At the HSE06+D3 level, ruthenocene (C10H10Ru) (+4.5% shear strain between [100] and [001]) shows a mean nearest-neighbour distance of 1.131 Å, a minimum first-shell distance around Ru of 2.168 Å and a maximum first-shell Ru–neighbour separation r_max of 2.179 Å. According to PBEsol, Cd3Zn3Se5Te [P3m1] has an average volume per atom of 26.0 Å3/atom. At the r2SCAN+SOC level, Y2Pd2In [P4/mbm] (on the lattice of Np2Pd2In) shows a D(E) averaged from about 0.2 eV below to about 0.2 eV above E_F of 0.584 states/eV per atom. At the HSE12s level, Ag3VSSe3 [R3m] shows a K_0 of 19 GPa. At the EAM (force field) level, Ag5Au3 [P2/m] (remark: without LO-TO splitting) shows a highest optical phonon frequency at Γ of 167 cm^-1. At the PBEsol level, SrSnP2O8 [C2/m] shows an electron effective mass of 0.64 m₀. According to HSE06, RhCuAl3 [I4mm] (remark: doubtful: it includes the strain energy of another functional's geometry) has a formation energy from the elements of -0.60 eV per atom. According to PBEsol, SrSc2ZrO6 [P4/mmm] has a formation energy from the elements of -2.96 eV per atom. According to PBEsol, KReF6 [Fm-3m] (+1% uniaxial strain along [110]) has a mass per unit volume of 3.072 g cm⁻³, a mean nearest-neighbour distance of 1.981 Å, a minimum first-shell distance around F of 1.890 Å, a maximum first-shell F–neighbour separation r_max of 1.890 Å and an average lateral strain of -0.450 %. At the HSE06+D3(BJ) level, VW3Se7Te [P3m1] (remark: doubtful) shows a calculated VBM–CBM gap of 0.49 eV. According to HSE06, GdI3O9 [P21/c] has a net magnetization of 0.54 μB per atom. At the HSEsol level, Co2Ag2Cu3 [Cm] shows a net magnetization of 0.59 μB per atom. At the N12 level, BaHgIn [C2/m] (remark: doubtful: it includes the strain energy of another functional's geometry) shows a formation energy from the elements of -0.41 eV per atom. According to HSE06, Cs6GaBAs4 [C2] has a calculated VBM–CBM gap of 1.88 eV. At the r2SCAN level, Pd8Ni3Pt [P1] (+1.6% uniaxial strain along [100], other dimensions held) shows a D(E) averaged from about 0.4 eV below to about 0.4 eV above E_F of 0.948 states/eV per atom, a spin polarization near E_F of -43.23 %, a highest spin moment of any atom of 1.218 μ_B, an energy relative to the unstrained structure of 2.743 meV/atom and a uniaxial stress σ (positive in tension) of 3.787 GPa. At the MS0 level, Fe2TlTe3 [Cmcm] (spins parallel) shows a D(E) averaged from about 0.4 eV below to about 0.4 eV above E_F of 0.449 states/eV per atom, a spin polarization near E_F of 63.82 % and a highest spin moment of any atom of 2.490 μ_B. At the PBEsol level, Zr4Ir4FeCoNi2Al4 [I-42m] (+4.5% biaxial strain in the (001) plane, other dimensions held) shows a net magnetization of 0.10 μB per atom. According to PBEsol, Ba2Ru2O7 [Fd-3m] has a formation energy from the elements of -1.60 eV per atom. At the r2SCAN level, TiIrCuAl5 [P3m1] (+2% biaxial strain in the (0001) plane) shows a lattice parameter a of 4.284 Å, a lattice constant c of 7.857 Å, a mass per unit volume of 5.832 g cm⁻³, a mean nearest-neighbour distance of 2.543 Å, a minimum first-shell distance around Ir of 2.514 Å and a maximum first-shell Ir–neighbour separation r_max of 2.892 Å. According to LDA, Pt2S3Te [P-1] (remark: doubtful: the gap is so narrow that the bands may be crossed or inverted) has a calculated VBM–CBM gap of 0.03 eV. According to PET-MAD-S 1.6 (machine-learned potential), In2GaAs3 [Immm] has a formation energy from the elements of -0.09 eV per atom. At the LDA level, TiSiO4 [I-4m2] (remark: doubtful) shows a harmonic average of the effective mass of holes over crystal directions of 4.342 m₀. According to PET-MAD-S 1.6+D3(BJ) (machine-learned potential), GaBN2 [P-4m2] has an average volume per atom of 8.3 Å3/atom. At the r2SCAN+SOC level, B35 FeGe shows a D(E) averaged from about 0.2 eV below to about 0.2 eV above E_F of 0.525 states/eV per atom, a highest spin moment of any atom of 2.366 μ_B and a maximum absolute site-resolved orbital moment m_orb of 0.047 μ_B. Experimentally, FeGe (P6/mmm) has an ordered moment of 1.7 μB (for Fe, roughly).